Mn₂AlB₂ MAB phase, uniaxial strain ε = -2.4% along [100] by GGA-PBE -> density of states within about 0.2 eV of the Fermi level 0.487 states/eV per atom, spin polarisation near the Fermi level 41.97 %, largest spin moment on one atom 0.470 μB, energy relative to the unstrained cell 5.722 meV/atom, uniaxial stress, positive in tension -8.548 GPa; vs lab value: unstrained Mn2AlB2 (Cmmm): ordered moment 0.71 μB (for Mn, 1.6 K, neutron powder diffraction)